First-principles data

| Crystal | Space group | Case | Method | Remark | Result | lab value |
|---|---|---|---|---|---|---|
| C16H10O4S10 | P-1 | - | LDA | - | calculated direct gap Eg,dir 0.606 eV | - |
| K5PtAuO2 | P4/mmm | - | HSE06 | - | calculated direct gap Eg,dir 0.821 eV | - |
| ZrFeRhTl | F-43m | - | HSE06 | doubtful | calculated direct gap Eg,dir 0.320 eV | - |
| alpha-vanadium pentoxide | - | strained +2.25% in shear between [010] and [001] | revPBE0 | - | calculated direct gap Eg,dir 4.348 eV | unstrained V2O5 (Pmmn): smallest direct gap 2.3 eV (powder, diffuse reflectance) |
| KAg2TlSe2 | P-3m1 | - | HSE06 | - | calculated direct gap Eg,dir 0.901 eV; harmonic mean of the directional hole effective masses 0.580 m_0 | - |
| AsSnPS6 | R3 | - | LAK | - | calculated direct gap Eg,dir 1.021 eV | - |
| BaLuTe2Cl | P4/mmm | - | HSE06 | - | calculated direct gap Eg,dir 2.063 eV; arithmetic mean of the Voigt and Reuss shear moduli 22.41 GPa; E_Hill 57.13 GPa; elastic stiffness constant C11 88.30 GPa; elastic stiffness constant C12 24.37 GPa; elastic stiffness constant C13 13.29 GPa | - |
| Sn2HfGeO6 | R3 | - | SCAN | - | calculated direct gap Eg,dir 2.958 eV | - |
| Li4Sr4Bi3Sb | I4mm | uniaxially strained by +1.5% along [100] | GW (G₀W₀@r²SCAN) | - | calculated direct gap Eg,dir 1.492 eV | - |
| InAlCl6 | C2 | - | DD-PBE0 | - | calculated direct gap Eg,dir 6.714 eV; median energy of optical excitations 12.49 eV | - |
| LaBi2O4Cl | P4/mmm | - | PBEsol | - | calculated direct gap Eg,dir 1.518 eV | LaBi2O4Cl (P21/c): band gap 2.79 eV (powder, optical absorption edge) |
| Cs6OSe2 | P-3m1 | - | r²SCAN0 | - | calculated direct gap Eg,dir 3.763 eV | - |
| NaCdI3 | R-3 | - | DD-PBE0 | - | calculated direct gap Eg,dir 3.998 eV | - |
| orthorhombic-I ZrO2 | Pbca | -1.6% biaxial strain in the (001) plane | HSE06 | - | calculated direct gap Eg,dir 5.540 eV | unstrained ZrO2 (monoclinic, P21/c): smallest direct gap 5.3 eV (electron energy loss spectroscopy) |
| Ba2LaTaO6 | C2/m | -0.5% uniaxial strain along [100] | r2SCAN | - | calculated direct gap Eg,dir 4.226 eV | - |
| Ag4SiGeS6 | P1 | - | HSE06 | - | calculated direct gap Eg,dir 2.004 eV | - |
| SiGe7 | P-4m2 | - | HSE06 | - | calculated direct gap Eg,dir 1.035 eV | - |
| SrPdBr6 | R-3 | - | PBE0-1/3 | - | calculated direct gap Eg,dir 3.192 eV | - |
| ScHI2 | R3m | - | HSE03 | - | calculated direct gap Eg,dir 3.128 eV; harmonic mean of the directional hole effective masses 0.942 m_0 | - |
| CaPb2Te3 | P-3m1 | fixed SrPb2Te3 cell | PBEsol | - | calculated direct gap Eg,dir 1.055 eV | - |
| zinc thioaluminate (ZnAl2S4) | P-3m1 | - | rev-vdW-DF2 | - | calculated direct gap Eg,dir 0.941 eV | - |
| Ba2AuN | R-3m | - | r2SCAN | - | calculated direct gap Eg,dir 0.774 eV | - |
| Hf2TiSe6 | C2/m | - | HSEsol | - | calculated direct gap Eg,dir 0.658 eV | - |
| GaAl4BP6 | Cm | uniaxially strained by +1% along [010] | GW (G₀W₀@PBEsol) | - | calculated direct gap Eg,dir 1.826 eV | - |